DFT results

In2MnZnF6 [Fm-3m] / HSEsol / largest spin moment on one atom 4.440 μB
Nb3NiO8 [Cm], in the unit cell of V3NiO8 / DFT (PBEsol) (remark: doubtful: a control may not isolate what it is meant to, or may not be quite as described) / largest spin moment on one atom 0.933 μB
UNCl [P4/nmm] / rVV10+SOC / largest spin moment on one atom 1.652 μB / largest orbital moment on one atom, in size 1.826 μB
BiGa2FeO6 [R3] / r2SCANh (remark: not the ground state) / largest spin moment on one atom 4.135 μB
grattarolaite (Fe3PO7) [R3m] / hybrid DFT (HSE06) (remark: not the ground state) / largest spin moment on one atom 4.256 μB [expt.: ordered moment 4.3 μB (rhombohedral, non-centrosymmetric, powder, for Fe)]
NaMnO2 [P2/c], uniaxial [001] strain of +1.5% / DFT (PBEsol) / largest spin moment on one atom 3.437 μB / energy relative to the unstrained cell 0.640 meV/atom / uniaxial stress, positive in tension 1.499 GPa [expt.: unstrained NaMnO2 (C2/m): ordered moment 2.92 μB (for Mn)]
NaNdO2 [R-3m], P = 6 GPa / optPBE-vdW (remark: doubtful: the cells may be in different spin or electronic states, so their differences needn't come from the stated change) / largest spin moment on one atom 2.833 μB
MgMnF6 [Fm-3m], +−+− spin arrangement / PBEsol+U / largest spin moment on one atom 2.873 μB / energy relative to the parallel start -2.087 meV per Mn atom
Gd2MoO6 [I-42m], P = 8 GPa / hybrid DFT (HSE06) / largest spin moment on one atom 6.841 μB
CuCoP2O7 [C2], P = 16 GPa / DFT-LDA (remark: doubtful: the run may have ended in a false, metastable or unconverged electronic or spin state) / largest spin moment on one atom 2.603 μB
Fe2P2O7 [P2_1/c] / r2SCAN0 / largest spin moment on one atom 3.739 μB
eriochalcite (H4CuO2Cl2), P = 7.5 GPa / PBEsol0 / largest spin moment on one atom 0.726 μB